DFT results

compound; symmetry; system; functional; remark; result; experiment
TaVN₂; P6̄; Sb substituting for Ta (Sb_Ta) (site 2 of 3), 16.7% Sb; r²SCAN; -; density of states within about 0.4 eV of the Fermi level 0.237 states/eV per atom; -
HfGeO₄; I4̄m2; (100) facet, 3.8 Å film; PBEsol; -; ionization energy 7.82 eV; -
InI; Cmcm; (010) facet, 6.2 Å film; r²SCAN; -; "mean distance to the nearest neighbour 3.191 Å; distance between the film's outermost nuclei 3.642 Å; shortest distance between two atoms 3.191 Å"; -
Cd₅S₄Se; Imm2; (100) facet, 8.3 Å film; Stillinger-Weber (force field); -; surface energy 0.89 J/m²; -
AgCu; R3̄m; (112̄0) facet, 9.6 Å film; WC; -; work function 4.11 eV; -
CdHfAs₂O₈; I4̄m2; -; PBEsol; -; "lowest optical phonon at the zone centre (negative if imaginary) 71.21 cm⁻¹; mean electronic relative permittivity 4.122"; -
C40 NbGe₂; -; (0001) facet, 11.4 Å film; PBE+rVV10L; -; density of states within about 0.2 eV of the Fermi level 0.777 states/eV per atom; -
PdSeS; Pca2₁; (100) facet, 8.5 Å film; PBEsol; doubtful: the gap is so narrow that the bands may be crossed or inverted; calculated band gap 0.10 eV; bulk PdSeS (alloy, Pbca): band gap 0.65 eV
GeSb₂S₄; R3m; -; HSE06@PBE; -; calculated gap between filled and empty levels 0.115 eV; -
Ti₂HfCN₂; Imm2; (010) facet, 6.5 Å film; PBE; -; work function 2.99 eV; -
Ag₃AsS₄; P4̄3m; Bi substituting for As (BiAs), 1 in 4; r²SCAN; doubtful; density of states within about 0.4 eV of the Fermi level 0.281 states/eV per atom; -
Sb₂Se₃; Pnma; free-standing 2D crystal, 4 layers; r²SCAN+D3(BJ)-ATM; -; calculated smallest direct gap 1.075 eV; bulk Sb2Se3 (orthorhombic, Pnma): smallest direct gap 1.17 eV (298 K)